DFT results

With GW (G₀W₀@r²SCAN), we obtain for O$_{9}$Si$_{4}$Sn in C2 a computed minimum direct band gap of 5.520 eV.

With r²SCAN0, we obtain for SrAuO2 in C2/m (-1.5% uniaxial strain along [010], other dimensions held) a computed minimum direct band gap of 4.002 eV.

Calculations on GeLi$_{2}$Se$_{4}$Sn in Cm with PBE0 yield a computed minimum direct band gap of 2.890 eV.

Calculations on Br$_{3}$Cs in R-3m with r²SCAN0 yield a computed minimum direct band gap of 4.646 eV.

Calculations on palmierite-type Ba$_{3}$O$_{8}$V$_{2}$ with HSE12s yield a computed minimum direct band gap of 5.893 eV. When it is measured, the optical gap is 4.0 eV (rhombohedral, fundamental absorption boundary, optical absorption).

With DFT-HSE06, we obtain for CaGe2O5 in P-1 a computed minimum direct band gap of 4.667 eV.

Calculations on C$_{4}$H$_{4}$N$_{8}$O$_{2}$ in P2$_{1}$/c (+2.4% uniaxial deformation along [001]) with HISS yield a computed minimum direct band gap of 4.163 eV and a harmonic mean of the directional hole effective masses of 3.940 m_0.

Calculations on LuInCr2O8 in P-3m1 with DFT-PBEsol yield a computed minimum direct band gap of 1.602 eV.

Calculations on InGeTe3 in R-3 (-3% biaxial strain in the (0001) plane) with TM yield a computed minimum direct band gap of 0.521 eV.

Calculations on SbScTe$_{3}$ in Cmc2$_{1}$ with r²SCAN+rVV10 yield a computed minimum direct band gap of 1.079 eV.

With rSCAN, we obtain for Al3BNP3 in Cm a computed minimum direct band gap of 0.569 eV.

Calculations on AlN in F-43m (at 12 gigapascals) with DFT-HSE06 yield a computed minimum direct band gap of 6.103 eV and a harmonic mean of the directional hole effective masses of 0.676 m_0. Experimentally, AlN (F-43m) has a smallest direct gap of 5.93 eV (film, spectroscopic ellipsometry).